First-principles data

| Crystal | Space group | Case | lab value | Method | Remark | Result |
|---|---|---|---|---|---|---|
| trigonal InAl2Sb3 | P3m1 | neutral indium antisite on the aluminum site (site 2 of 2), 24-atom cell, from the pure elements | - | GGA-PBE | - | E_form 0.10 eV |
| Sc2GaAlN4 | P3m1 | - | - | GGA-PBEsol | - | cell volume per atom 12.5 A^3/atom |
| rhombohedral BiSbSe2Te | R3m | - | BiSbSe2Te (alloy, R-3m): band gap = 0.26 eV (5 K, onset of infrared transmittance) | HSE06@PBE | - | calculated band-gap energy 0.70 eV |
| Zn2SeTe | P3m1 | I substituting for Se (site 2 of 3), 1 in 9 | - | PET-OMAD-S (machine-learned potential) | - | substitution energy 0.76 eV |
| (11-20) rhombohedral CdZnSeTe surface | R3m | 6.6 Å film | - | GGA-PBE | - | EA 3.94 eV |
| monoclinic Mg2TiSiO6 | Cm | neutral oxygen monovacancy (next to 1 Si), 30-atom cell, from the pure elements | - | PW91 | doubtful: it includes the strain energy of another functional's geometry | E_form 5.72 eV |
| (001) monoclinic NiNbO4 surface | P2/c | 9.9 Å film | - | optB88-vdW | - | ionization energy 7.19 eV |
| In2AlP2As | P3m1 | (11-20) surface, 4.2 Å film | - | GGA-PBE | - | calculated band-gap energy 1.95 eV |
| (001) tetragonal Li4NH surface | I41/a | 4.9 Å film | - | r²SCAN | doubtful | minimum nearest-neighbour distance 1.846 Å |
| CdTeMoO6 | P-421m | sheet, 1 layer | - | SCAN | doubtful: it includes the strain energy of another functional's geometry | formation energy -1.67 eV per atom |
| HgZnS2 | P3m1 | neutral Hg vacancy (site 3 of 3), 36-atom cell, from the pure elements | - | GGA-PBEsol | doubtful: it includes the strain energy of another functional's geometry | E_form 2.68 eV |
| rhombohedral MgZn2O3 | R3 | copper substituting for zinc (site 2 of 2), 1 in 8 | - | MS2 | - | total magnetic moment per cell 1 μ_B; highest spin moment of any atom 0.715 μ_B |
| (11-20) trigonal Mg2PCl surface | P3m1 | 11.9 Å film | - | RPBE | - | calculated band-gap energy 1.72 eV |
| Nb2WMo2 | C2/m | (100) surface, 13.0 Å film | - | revPBE | doubtful: it includes the strain energy of another functional's geometry | surface energy γ 2.53 J/m^2 |
| tetragonal Pd3Cu | I4/mmm | neutral palladium monovacancy (site 1 of 2), 32-atom cell | - | r²SCAN | doubtful | density of states within about 0.4 eV of the Fermi energy 0.980 states/eV per atom |
| tetragonal La2Bi | I4/mmm | - | - | revPBE | - | density of states within about 0.4 eV of the Fermi energy 1.195 states/eV per atom |